Simulation summary

| Formula | Symmetry | System | Method | Average volume per atom [Å3/atom] | experimental value |
|---|---|---|---|---|---|
| zinc-blende AlP | F-43m | +3.6% uniaxial strain along [111] | GFN1-xTB (tight binding) | 22.0 | - |
| ScVF6 | Fm-3m | - | PET-OMat-S (machine-learned potential) | 16.1 | - |
| 2H-VS2 | - | - | BEEF-vdW | 19.0 | - |
| Ba2LaBiO6 | C2/m | - | DFT (PBEsol) | 16.7 | - |
| Y3GaAl2N6 | P3m1 | - | r2SCAN meta-GGA | 14.4 | - |
| Ru4SnN2O | P-6m2 | - | DFT (PBEsol) | 11.8 | - |
| Y2PdAg | Fm-3m | - | DFT (PBEsol) | 21.8 | - |
| ZnIn2GeN4 | Pm | - | optB86b-vdW | 13.8 | - |
| BaLa2SnO6 | R3 | -1.5% uniaxial strain along [0001] | DFT (PBEsol) | 16.5 | - |
| In5AlP5As | P3m1 | - | PET-OMAD-S (machine-learned potential) | 25.0 | - |
| wurtzite GaP | P63mc | - | GFN1-xTB (tight binding) | 22.5 | GaP (F-43m): volume = 20.24 Å³/atom (diffraction) |
| Pt4GeSi | P4mm | - | vdW-DF3-opt2 | 15.5 | - |
| wurtzite AlAs | - | - | PET-OMat-S+D3(BJ) (machine-learned potential) | 22.8 | AlAs (F-43m): volume = 22.67 Å³/atom (diffraction) |
| Ti2GeSi | Pmma | - | r2SCAN meta-GGA | 17.5 | - |
| PbMg3TeSSe2 | Cm | - | PET-OMat-S (machine-learned potential) | 29.8 | - |
| Lu2Pb2O7 | Fd-3m | - | DFT (PBEsol) | 13.3 | - |
| Ga5AlN6 | P3m1 | - | PET-OMAD-S (machine-learned potential) | 11.2 | - |
| Cu2SnSSe2 | Cmc2_1 | - | r²SCAN+D3(BJ)-ATM | 21.9 | - |
| HfTaSe2Te2 | P2/m | - | DFT-LDA | 24.0 | - |
| Sn2PbGeSe2Te2 | Pm | -0.8% biaxial strain in the (001) plane | DFT-LDA | 26.9 | - |
| LiHfRhPb | F-43m | - | DFT-LDA | 16.4 | - |
| Sr2Ca2Mg2As3P | Cm | - | r2SCAN meta-GGA | 26.1 | - |
| BaSe2S | P-421m | -2% uniaxial strain along [100] | rSCAN | 27.9 | - |
| In2C3 | C2/m | - | r2SCAN meta-GGA | 16.0 | - |